First-principles data

Bi4Si3O12 [I-43d], W substituting for Bi, 1 in 8
functional: PBEsol
remark: doubtful: the result may have an error that comes from the set-up or the analysis
largest spin moment on one atom: 1.443 μB

AuSb$_3$Se$_3$ [P2$_1$/m], bismuth-for-antimony substitution ($\mathrm{Bi_{Sb}}$) (next to 2 Au and 3 Se), site fraction 1/12
functional: rev-vdW-DF2
remark: doubtful: it includes the strain energy of another functional's geometry
substitution energy: -0.02 eV

ScIrCoIn [F-43m]
functional: PBEsol
density of states within about 0.4 eV of the Fermi level: 0.448 states/eV per atom

NaCl-type plutonium monoselenide
functional: MACE-MPA-0 (machine-learned potential)
bulk modulus: 64 GPa
experimental value: bulk modulus 98 GPa

FeZrBr6 [C2/m], In substituting for Fe, 1 in 4
functional: r2SCAN+rVV10
computed widest gap near the Fermi level: 1.048 eV
computed gap between filled and empty levels: 0.000 eV

Sr$_2$IrAuC [P4/mmm], calcium-for-strontium substitution ($\mathrm{Ca_{Sr}}$), site fraction 1/12
functional: r2SCAN+SOC
density of states within about 0.4 eV of the Fermi level: 0.333 states/eV per atom

Li$_2$TlSbBr$_6$ [R$\bar{3}$], tellurium-for-bromine substitution ($\mathrm{Te_{Br}}$), site fraction 1/18
functional: r2SCAN
lattice constant a: 6.988 Å
lattice constant c: 23.83 Å
mean distance from the doped site to its 3 nearest neighbours: 3.118 Å
change in volume per atom: 0.678 %

CdZnS2 [I-42d], (110) surface, 7.9 Å film
functional: r2SCAN
ionization potential: 6.30 eV

Mg$_4$In$_4$Sn [I4/mmm], neutral magnesium self-interstitial ($\mathrm{Mg_{i}}$), 27-atom cell, μ$_i$ = μ$_i$(pure element)
functional: PET-OMat-S (machine-learned potential)
formation energy: 1.59 eV

Sc$_2$AgGa [P4/mmm]
functional: HSE06
density of states within about 0.2 eV of the Fermi level: 0.442 states/eV per atom
mean Fermi velocity: 5.220 10⁵ m/s

B2 cobalt aluminide [Pm$\bar{3}$m], scandium-for-aluminum substitution ($\mathrm{Sc_{Al}}$), site fraction 1/16
functional: HSE06
density of states within about 0.4 eV of the Fermi level: 0.239 states/eV per atom

CoAsTe [P2$_1$3], (001) face, 5.9 Å thick film
functional: MACE-MPA-0 (machine-learned potential)
surface energy: 0.60 J/m2

A15 Mo3Si [Pm-3n], Ni substituting for Si, 1 in 8
functional: r2SCAN
substitution energy: 1.16 eV

ordered Cs$_{1.5}$K$_{0.5}$S [P$\bar{4}$m2], oxygen-for-sulfur substitution ($\mathrm{O_{S}}$), site fraction 1/8
functional: PBEsol
substitution energy: 0.36 eV

Rh$_4$CuAl$_3$ [Pmmm]
functional: PBEsol
density of states within about 0.4 eV of the Fermi level: 0.409 states/eV per atom

alpha-bismuth monoiodide, tin-for-bismuth substitution ($\mathrm{Sn_{Bi}}$) (site 2 of 4), Sn doping level: 6.25%
functional: LDA
remark: doubtful: the moment doesn't fit the electron count, so bands are partly filled on this k-mesh
net spin moment of the cell: 0.571 μB
largest spin moment on one atom: 0.240 μB

Sr$_2$OTe [Cmcm], (100) face, 10.6 Å thick film
functional: HSE06
mean distance to the nearest neighbour: 2.560 Å
distance between the film's outermost nuclei: 8.789 Å
shortest distance between two atoms: 2.219 Å

PrCrO4 [I41/amd]
functional: PBEsol+SOC
density of states within about 0.4 eV of the Fermi level: 1.201 states/eV per atom
largest spin moment on one atom: 1.725 μB
largest orbital moment on one atom, in size: 1.622 μB

ordered In$_{0.25}$Al$_{0.75}$As$_{0.25}$Sb$_{0.75}$ [Pm]
functional: HSE06
computed widest gap near the Fermi level: 0.841 eV
computed gap between filled and empty levels: 0.841 eV

MgCoCuO4 [Imma], neutral O vacancy (4-fold site), 28-atom cell, from the pure elements
functional: HSE06
remark: doubtful: it includes the strain energy of another functional's geometry
formation energy: 2.01 eV

Ti$_3$Te$_4$, (110)-cut slab, ca. 7 Å thick, outermost tellurium exchanged for sulfur
functional: HSE06
largest spin moment on one atom: 1.113 μB

Zr2PtGa3 [P63/mmc]
functional: HSE06
density of states within about 0.4 eV of the Fermi level: 0.586 states/eV per atom

NaBeP [P4/nmm]
functional: r2SCAN+D4
remark: doubtful
electron effective mass: 0.45 m_e

ordered AlP$_{0.125}$As$_{0.75}$Sb$_{0.125}$ [Pmm2], selenium-for-antimony substitution ($\mathrm{Se_{Sb}}$), site fraction 1/4
functional: r2SCAN
computed widest gap near the Fermi level: 1.402 eV
computed gap between filled and empty levels: 0.000 eV

La$_3$P$_2$S [P$\bar{3}$m1], neutral lanthanum vacancy ($\mathrm{V_{La}}$) (next to 3 P and 3 S), 54-atom simulation cell
functional: r2SCAN
remark: doubtful
density of states within about 0.4 eV of the Fermi level: 0.232 states/eV per atom

CeIrIn$_5$ [P4/mmm], gallium-for-indium substitution ($\mathrm{Ga_{In}}$) (12-fold site), site fraction 1/20
functional: HSE12
remark: doubtful
net spin moment of the cell: 3.885 μB

ordered Ge$_{2.5}$Si$_{2.5}$C [P1], neutral carbon vacancy ($\mathrm{V_{C}}$) (next to 1 Ge and 3 Si), 24-atom simulation cell
functional: r2SCAN
largest shift of a host atom: 1.788 Å

Zr$_4$IrGa [P4/mcc], neutral zirconium-on-iridium antisite defect ($\mathrm{Zr_{Ir}}$), 24-atom simulation cell
functional: r2SCAN+SOC
density of states within about 0.4 eV of the Fermi level: 1.048 states/eV per atom

NiC$_2$N$_2$S$_2$ [C2/m]
functional: HISS
computed widest gap near the Fermi level: 3.577 eV
computed gap between filled and empty levels: 3.577 eV
largest spin moment on one atom: 1.642 μB
experimental value: band gap 2.5 eV (powder, diffuse reflectance), ordered moment 1.75 μB (for Ni, at 1.5 K, by neutron diffraction, on a powder)

ordered NbW$_{0.8}$Mo$_{0.2}$ [P4/mmm], (110) face, 9.1 Å thick film
functional: HSE06
remark: doubtful: it includes the strain energy of another functional's geometry
surface energy: 2.96 J/m2

NbCr [Pm$\bar{3}$m], (110) face, 4.3 Å thick film
functional: MACE-MPA-0 (machine-learned potential)
surface energy: 2.07 J/m2

ilmenite-type lithium niobate [R$\bar{3}$], palladium-for-lithium substitution ($\mathrm{Pd_{Li}}$), site fraction 1/8
functional: HSE06
remark: doubtful: it includes the strain energy of another functional's geometry
substitution energy: 4.59 eV